compound  symmetry  system  theory  remark  result  measured
CaPbHfTiO6  Pm  at 12 GPa  DFT (r2SCAN)  doubtful: the cells may differ in a second way, such as a distortion that only some of them made, so their differences needn't come from the stated change  a-axis length 3.895 Å; lattice constant b 3.894 Å; unit-cell edge length c 7.975 Å; ρ 7.820 g/cm^3; avg. NN distance r_NN 2.030 Å; shortest bond length from O to its first coordination sphere 1.764 Å  -
MnNaH₃  Pm3̄m, #221  -  DFT (r2SCAN)  not the ground state  formation energy from the elements -0.15 eV per atom  -
SnGe₃  P3̄m1, #164  -  hybrid DFT (HSE06)  doubtful: the step to a band edge, which was taken from another method's bands, may not hold here  calculated VBM–CBM gap 0.00 eV  -
Al₃PAs₂  Imm2, #44  -  DFT-PBEsol  -  volume 22.1 Å^3/atom  -
TiAl₂PbO₆  P4/mmm, #123  at 5 GPa  mBJ  doubtful  electron effective mass 1.09 m_e  -
Sn₂FeNiSm  I4̄m2, #119  at 4 GPa  DFT-PBEsol  -  ΔV/V -4.258 %  -
MoMnS₃  P2₁/m, #11  -  MACE-MPA-0 (machine-learned potential)  not the ground state  lowest zone-centre optic mode frequency (negative when imaginary) 64.91 cm⁻¹  -
Ga3Al5N8  P3m1  P3m1 order with 38% unlike pairs  DFT-PBEsol  -  formation energy from the elements -1.18 eV per atom  -
PtCs₂Cl₄  P4/mmm, #123  -  PET-OMAD-S (machine-learned potential)  -  volume 35.7 Å^3/atom  PtCs2Cl4 (Cmcm): volume 37.50 Å³/atom (diffraction)
NbTaY₂O₈  C2, #5  -  DFT (r2SCAN)  -  calculated smallest valence-to-conduction band gap at the same k-point 4.346 eV  -
CaNaAsO₄  Pnma, #62  +1.5% biaxial strain in the (001) plane  DFT-PBE  -  a-axis length 11.78 Å; lattice constant b 6.828 Å; unit-cell edge length c 5.245 Å; ρ 3.180 g/cm^3; avg. NN distance r_NN 1.908 Å; shortest bond length from O to its first coordination sphere 1.702 Å  CaNaAsO4 (Pnma): a = 11.486, b = 6.662, c = 5.241 Å (173 K, diffraction, on the paper's own axes)
ScBN₂  Pmm2, #25  -  optB88-vdW  doubtful  hole effective mass (harmonic mean over directions) 0.760 m_e  -